Computed values

## Au2 Na1 Zn3 in P6/mmm
r²SCAN results
magnetic moment per atom: 0.00 μB/atom

## ordered Mg0.4Hg0.2Zn0.4Se(001) slab in I-4m2
r2SCAN+rVV10 results
E_surf: 0.34 J m-2

## As1 Sb1 Se3 in Pnma
G₀W₀@r2SCAN (with r2SCAN's spin-orbit coupling added) results
computed lowest direct G₀W₀ quasiparticle gap including SOC: 0.87 eV
computed difference between the direct and fundamental band gaps (G0W0+SOC): 0.04 eV

## Ba2CdSe3 in Pnma
r2SCAN+rVV10 results
electron density-of-states effective mass: 0.28 m_0
m*_DOS,h: 1.44 m_0
smallest splitting between the lowest and next conduction bands near the conduction band minimum: 0.07 eV
effective electron mass mn* in the direction of lowest mass: 0.20 m_0
heaviest principal electron mass: 0.41 m_0
absolute CBM offset between spin channels: 0.00 eV

## Ni1 O4 Sb2 in P42/mbc
r2SCAN+U results
mean atomic volume: 15.1 A^3/atom
measured: volume = 14.79 Å³/atom (diffraction)

## Ba3Si2As4 in C2/c
r²SCAN results
mean atomic volume: 30.7 A^3/atom
measured: volume = 30.00 Å³/atom (diffraction)

## Hf1 N2 Sc1(10-14) slab in R-3m
PET-MAD results
MLIP molecular adsorption energy of H2 (MLIP-relaxed structures): -0.07 eV

## Ga1 P1 S1 Zn1 in R3m
HSE06+D3 results
magnetic moment per atom: 0.00 μB/atom

## hexagonal ditungsten trinitride
r2SCAN+D4 results
magnetic moment per atom: 0.00 μB/atom

## anorpiment (arsenious sulfide) in P-1, P_S center
the study of a defect (r2SCAN+rVV10, along one configuration coordinate) results
HR factor of the defect: 15.1
room-temperature spectral width of the acceptor emission: 0.31 eV

## C1 Co2 Ga1 Y1 in Cmcm
r²SCAN results
shear elastic modulus: 72 GPa
Young's modulus (Y): 185 GPa

## Ti4NbIn3 in P4/mmm, slab: large
r²SCAN results
adsorption energy E_ads of F at the r2SCAN level: -2.954 eV

## germanium disulphide in I-42d, neutral V_S center
r²SCAN results
change in total cell magnetization due to one vacancy: 0.00 μB

## In1 O5 V2 in Cmcm
r2SCAN+U results
D_calc: 5.08 g/cm³
signed distance to the hull of all other phases (positive above): 50 meV/atom
electronic density of states at the Fermi level N(EF): 0.20 per eV per atom

## Ba1 Zn11 in I41/amd
r²SCAN results
formation energy per atom: -0.20 eV per atom

## Gd1 I6 Na3 in C2
r2SCAN+rVV10 results
mean atomic volume: 37.7 A^3/atom